DFT results

Formula	Space group	System	Method	Remark	Result	experiment
Sn2AlCuO6	R3, rhombohedral	16 GPa	hybrid DFT (HSE06)	doubtful	computed minimum vertical band gap 1.449 eV	-
Cs5H4F	R-3m, rhombohedral	-	r2SCAN+D3(BJ)	-	static dielectric constant κ 8	-
Sc4IrAu	P4/mmm	-	DFT-PBEsol	-	density of states N(E) averaged over approximately E_F ± 0.2 eV 1.385 states/eV per atom; spin polarisation in the vicinity of the Fermi level 23.05 %; largest local magnetic moment (spin contribution) 0.234 μB	-
HgTe	Pmmn, orthorhombic	-	DFT-PBEsol	without LO-TO splitting	highest phonon wavenumber at q = 0 (without LO–TO splitting) 146 cm⁻¹	HgTe (zinc blende, F-43m): highest zone-centre phonon 116 cm⁻¹ (film, 1.5 K, resonant Raman scattering)
Ga3Al3P2Sb4	P3m1	on the lattice of Ga3Al3As2Sb4	DFT (r2SCAN)	-	lowest ω_opt(Γ) (< 0 if imaginary) 35.35 cm⁻¹	-
kesterite ZnCu2GeTe4	-	uniaxial strain ∥ [100]: -1%	DFT (r2SCAN)	-	c 12.03 Å; density 5.938 g/cc; ⟨d_NN⟩ 2.577 Å; minimum first-shell distance around Te 2.552 Å; distance from Te to its farthest first-shell neighbor 2.644 Å; avg. transverse strain ε_T 0.356 %	unstrained ZnCu2GeTe4 (stannite, I-42m): density 6.067 g/cm³ (300 K, X-ray)
Ti3ZnIn2	P4/mmm	-	DFT-PBEsol	-	density of states N(E) averaged over approximately E_F ± 0.4 eV 0.931 states/eV per atom; highest Γ-point phonon frequency of the simulation cell 269.2 cm⁻¹	-
YZnPtGe2	F222	-	BEEF-vdW	-	volume 19 A^3/atom	-
ordered Mg0.6Hg0.4Se0.6Te0.4	Cm, monoclinic	-	hybrid DFT (HSE06)	-	computed band gap 1.2 eV	-
SnAg2BeTe3Se	P1, triclinic	-	DFT (r2SCAN)	-	lowest ω_opt(Γ) (< 0 if imaginary) 30.44 cm⁻¹	-
ordered GaP0.4As0.4Sb0.2	R3m, rhombohedral	1.5 GPa	DFT (r2SCAN)	-	volumetric change -1.970 %	-
La5Nb2O12	C2/m	-	MACE-MPA-0 (machine-learned potential)	-	shear modulus (VRH average) 48.16 GPa; Young's modulus (Voigt–Reuss–Hill average) 128.6 GPa; Voigt-Reuss-Hill Poisson ratio ν_VRH 0.335; isotropic aggregate V_P 5.706 km s⁻¹; S-wave velocity of the polycrystalline material 2.843 km s⁻¹; Θ_D (elastic) 379.1 K	-
VSe	P63/mmc, hexagonal	-	hybrid DFT (HSE06)	not the ground state	volume 19 A^3/atom	volume 16.59 Å³/atom (diffraction)
Al2NiCo2Mo	I4mm, tetragonal	-	PBEsol+SOC	-	density of states N(E) averaged over approximately E_F ± 0.4 eV 0.693 states/eV per atom; largest local magnetic moment (spin contribution) 0.379 μB; max. abs. orbital moment on a single atom 0.021 μB	-
CdPbSe2	R-3m, rhombohedral	-	DFT-PBEsol	doubtful: the gap is so narrow that the bands may be inverted	electron band mass 0.19 m₀	-
Cs2RbTeH	P4/mmm, tetragonal	-	DFT-PBEsol	-	volume 37 A^3/atom	-
Ti2TaGe3	Pmmm	-	HSE12s	-	volume 16 A^3/atom	-
RbSrRhF6	P312	-	PET-MAD-S 1.6 (machine-learned potential)	-	E_f -2.8 eV/atom	-
ZnVCaF6	P312, trigonal	-	hybrid DFT (HSE06)	-	largest local magnetic moment (spin contribution) 2.450 μB	-
NbAl	P213	on the lattice of NbSn	rSCAN	-	density of states N(E) averaged over approximately E_F ± 0.2 eV 0.953 states/eV per atom	-
V2CGe	R3m, rhombohedral	-	DFT (r2SCAN)	-	E_f -0.5 eV/atom	-
CuTa8	I4/mmm, tetragonal	-	DFT-PBEsol	without LO-TO splitting	highest phonon wavenumber at q = 0 (without LO–TO splitting) 170 cm⁻¹	-
B2 CuPd	Pm-3m, cubic	-	PET-OMat-S (machine-learned potential)	without LO-TO splitting	highest phonon wavenumber at q = 0 (without LO–TO splitting) 209 cm⁻¹	-
TaW3	Pmm2, orthorhombic	-	hybrid DFT (HSE06)	doubtful	density of states N(E) averaged over approximately E_F ± 0.2 eV 0.564 states/eV per atom	-
Ba6S5Te	C2/m, monoclinic	strained +2.25% in shear between [001] and [010]	PET-MAD-S 1.6 (machine-learned potential)	-	total energy per atom referenced to zero strain 1.262 meV atom⁻¹; shearing stress 0.533 GPa	-
w-BN	P63mc, hexagonal	-	non-SCC DFTB (tight binding)	without LO-TO splitting	highest phonon wavenumber at q = 0 (without LO–TO splitting) 962 cm⁻¹	BN (hexagonal, AA' stacking, P63/mmc): highest zone-centre phonon 1366 cm⁻¹ (Raman spectroscopy)
rhombohedral Al4C3	R-3m	-1% biaxial strain in the (10-10) plane	DFT (r2SCAN)	-	volume 11 A^3/atom	unstrained Al4C3 (R-3m): volume 11.42 Å³/atom (diffraction)
RhHgF6	R-3, rhombohedral	-	DFT-PBEsol	-	volume 14 A^3/atom	-
MnIrCaSi2	I-4m2, tetragonal	-	DFT (r2SCAN)	-	volume 17 A^3/atom	-
AlBSb2	P-4m2, tetragonal	-	PET-OMat-S (machine-learned potential)	-	lowest ω_opt(Γ) (< 0 if imaginary) 54.24 cm⁻¹	-
Zn2AgNi2Ca	P-3m1, trigonal	-	DFT-PBEsol	-	volume 16 A^3/atom	-
ordered TaGe0.5Si1.5	C2, monoclinic	-	MACE-MPA-0 (machine-learned potential)	-	lowest ω_opt(Γ) (< 0 if imaginary) 119.5 cm⁻¹	-